HSE06@PBE run on hexagonal La₂O₃ (space group P3̄m1), (0001) face, 6.0 Å thick film finished: calculated E_g = 5.41 eV; vs measured: bulk La2O3 (P-3m1): band gap 5.5 eV (optical edge)
PET-OMat-S (machine-learned potential) run on Pb6S3SeTe2 (space group P2/m) finished: atomic volume = 30.3 Å³/atom
MS2 run on orthorhombic ordered Hf₀.₅Ti₀.₅Ge (space group Amm2), (010) face, 7.6 Å thick film finished: E_vac − E_F = 3.90 eV
HSE06@PBE run on orthorhombic ordered W₀.₅Mo₀.₅S₂ (space group Pmma), 2D sheet, 2-layer-thick film finished: calculated E_g^dir = 2.194 eV; vs measured: bulk W0.5Mo0.5S2 (alloy, 2H, P63/mmc): smallest direct gap 1.94 eV (80 K, reflectance spectroscopy)
PBE+D2 run on As2S3 (space group P-1), sheet, 1 layer finished: conduction band minimum below the vacuum level = 3.46 eV
RPBE run on monoclinic ordered TiSi₀.₇₅Ge₀.₂₅ (space group P2/m), neutral vacancy on the titanium sublattice (V_Ti) (site 2 of 5), 32-atom supercell finished: density of states within about 0.4 eV of the Fermi energy = 0.664 states/eV per atom
r2SCAN+D3(BJ) run on Hf2ZrS2Se4 (space group Cm), Cl substituting for Se (site 4 of 4), 1 in 12 finished: cell parameter a = 13.83 Å, lattice constant b = 3.700 Å, length of lattice vector c = 8.837 Å, doped-site bond distance d_avg, averaged over the 3 nearest neighbours = 2.697 Å, volumetric strain based on volume per atom = -0.738 %
MACE-MPA-0+D3(BJ) (machine-learned potential) run on beta-BiI (space group C2/m), neutral vacancy on the iodine sublattice (V_I) (site 2 of 2), 24-atom simulation cell, Bi-rich chemical potentials finished: formation energy = 0.96 eV
DFT-PBE run on rutile SnO2 (space group P42/mnm), Cl substituting for O, 1 in 16 finished: calculated HOMO-LUMO energy gap ΔE_HL = 0.000 eV
DFT-PBE run on GeI₂, 2D sheet finished: conduction band minimum below the vacuum level = 3.64 eV
hybrid DFT (HSE06) run on monoclinic Ge₂Sc₂SeTe₄ (space group Cm), (010) face, 11.5 Å thick film finished: E_vac − E_VBM = 5.33 eV
vdW-DF-cx run on monoclinic IrRu₂ (space group C2/m), (001) face, 18.7 Å thick film finished: E_vac − E_F = 4.97 eV